PBEsol+SOC run on tetragonal As1 Zr2 (I4/mmm, No. 139), uniaxial strain ∥ [001]: -1% finished: DOS within ~0.2 eV of EF = 0.622 states/eV per atom
DFT (r2SCAN) run on trigonal Au1 Ti1 Zn1 (P-3m1, No. 164), at the lattice parameters of TiRhZn finished: resistivity ρ at 300 K = 22.3 μΩ-cm
HSE06+D3 run on tetragonal dimercury diiodide (I4/mmm, No. 139) (remark: doubtful: two programs disagree under rev-vdW-DF2) finished: cell length a = 5.049 Å; vs observed: a = 4.897, c = 11.649 Å (single crystal, 150 K, single-crystal X-ray diffraction)
DFT (r2SCAN) run on monoclinic Ca2 O3 Zn1 (C2/m, No. 12) finished: calculated energy band gap = 3.68 eV
DFT-PBEsol run on orthorhombic Nb1 Pd1 Si1 (Pnma, No. 62) finished: DOS within ~0.4 eV of EF = 0.571 states/eV per atom, Hill shear modulus = 91.71 GPa, E_VRH = 240.8 GPa, VRH Poisson's ratio = 0.313, polycrystalline P-wave velocity = 6.292 km s⁻¹, vt (polycrystal) = 3.285 km s⁻¹
DFT (r2SCAN) run on orthorhombic Hf1 Ir4 Ti3 Y2 (C222, No. 21) finished: DOS within ~0.4 eV of EF = 0.830 states/eV per atom, highest phonon frequency at q = 0 for the cell used in the calculation = 321.2 cm-1, alloy formation enthalpy from the I4/mmm parent compounds YTi2Ir2 and YHf2Ir2 = 12.36 meV atom⁻¹
optB88-vdW run on CsNaPH (P3m1), at 3 GPa finished: volume = 23.6 Å³/atom
DFT-PBEsol run on rhombohedral Al4 Ga1 P1 Sb4 (R3m, No. 160) finished: lowest optical-branch frequency at the BZ center (negative for an imaginary mode) = 35.67 cm-1
DFT-PBEsol run on orthorhombic Mg1 Se1 Te2 Zn2 (Imm2, No. 44) (remark: doubtful) finished: average high-frequency dielectric constant = 7.427, zero-frequency electronic refractive index (directional average) = 2.725
DFT (r2SCAN) run on LaIrH6 (R-3m), -1.2% biaxial strain in the (11-20) plane finished: static relative permittivity = 25.3
DFT-PBEsol run on orthorhombic Ag1 Ga1 Sc1 (Amm2, No. 38) finished: DOS within ~0.4 eV of EF = 0.649 states/eV per atom
r2SCAN+D3(BJ) run on ZnBiI (Cmcm), -1.6% uniaxial strain along [001] finished: lowest optical-branch frequency at the BZ center (negative for an imaginary mode) = 12.16 cm-1
r2SCAN+D3(BJ) run on CdMg2Se3 (Immm) finished: E_f = -1.20 eV/atom
DFT-PBEsol run on tetragonal Nb1 Ta5 Ti2 (I4/mmm, No. 139) finished: C33 = 246.7 GPa, C44 = 59.16 GPa, VRH Poisson's ratio = 0.360, polycrystalline P-wave velocity = 4.401 km s⁻¹, vt (polycrystal) = 2.056 km s⁻¹, Debye temperature from elastic constants = 266.6 K
rVV10 run on trigonal O6 Ru2 Sr1 (P-31m, No. 162), biaxially strained by +1.6% in the (10-10) plane finished: volume = 14.1 Å³/atom
hybrid DFT (HSE06) run on cubic Rh3 V1 (Pm-3m, No. 221) finished: calculated energy band gap = 0.00 eV
DFT-PBEsol run on trigonal Ag2 Se2 Sr1 (P-3m1, No. 164) finished: Debye temperature from elastic constants = 190.7 K
r2SCAN+rVV10 run on monoclinic Ge1 O6 Sn1 Ti2 (Pm, No. 6) (remark: doubtful) finished: electron effective mass m* = 2.49 m₀
DFT-PBEsol run on monoclinic silver plumbite (C2/c, No. 15), biaxially strained by +2.4% in the (010) plane finished: strain energy = 5.127 meV atom⁻¹, half-trace of the in-plane stress tensor (compression negative) = 1.993 GPa
PET-MAD-S 1.6 (machine-learned potential) run on tetragonal At2 Br2 Cs2 Pb1 (I4/mmm, No. 139), pressure: 1.5 GPa finished: volume = 45.4 Å³/atom
DFT-PBEsol run on B2 RuTi (Pm-3m) finished: volume = 14.1 Å³/atom; vs observed: volume = 14.42 Å³/atom (diffraction)
DFT (r2SCAN) run on monoclinic Li2 O4 Rb2 Th1 (C2/m, No. 12), ε_biax = +2.25% in the (010) plane, all other strains zero finished: static relative permittivity = 14.2
DFT (LDA) run on rhombohedral Ag2 Cl6 Zr1 (R-3, No. 148), biaxially strained by +1% in the (0001) plane finished: volume = 22.6 Å³/atom
r2SCAN+rVV10 run on monoclinic Ge2 Pt1 S6 (C2/m, No. 12) finished: E_f = -0.47 eV/atom